Simulation summary

formula, symmetry, system, theory, remark, volume [Å³/atom], measured
wurtzite CdS, P63mc, -, r²SCAN+D3(BJ), -, 24.9, volume = 25.12 Å³/atom (diffraction)
monoclinic zirconium titanate, P2/c, -, DFT-PBE, -, 13.1, -
monoclinic Pb₅Si₆, C2/c, at 6 GPa, MACE-MPA-0 (machine-learned potential), -, 22.0, -
tetragonal BST50, P4mm, -, PET-OMAD-S (machine-learned potential), -, 12.2, -
alpha-quartz germania, P3₂21, -, DFT (LDA), -, 12.9, volume = 13.53 Å³/atom (diffraction)
perovskite mercury titanate, R3̄c, uniaxial [11̄00] strain of -1%, PET-MAD-S 1.6 (machine-learned potential), -, 11.4, -
rhombohedral Hf₂Si₃C₅, R3m, -, PET-OMat-S (machine-learned potential), -, 12.8, -
B2 PtTi, Pm-3m, -, DFT-PBE, -, 16.0, volume = 16.26 Å³/atom (diffraction)
Ga5PAs4, I-4, +0.75% biaxial strain in the (001) plane, PET-OMat-S (machine-learned potential), -, 23.4, -
BaSrZr2O6, Amm2, +3% biaxial strain in the (010) plane, rigid-ion Morse (force field), doubtful, 15.1, -
monoclinic W₂Mo₂SSe₇, Pm, "biaxial ε∥ = +1.5%, (001) plane", PET-OMat-S+D3(BJ) (machine-learned potential), -, 20.0, -
tetragonal Co₂Ni₃Si₁₀, I4/mmm, "biaxial ε∥ = -3%, (001) plane", DFT-r2SCAN, -, 12.4, -
trigonal B₂PSb, P3m1, -, DFT-r2SCAN, -, 14.8, -
Co4InTl, P-6m2, -, PET-OMat-S (machine-learned potential), -, 14.5, -
cubic Li₂AgSn, Fm3̄m, -, RPBE, -, 18.2, volume = 17.68 Å³/atom (diffraction)
rhombohedral In₃AlO₆, R3, "biaxial ε∥ = +0.8%, (0001) plane", DFT-PBEsol, -, 11.7, -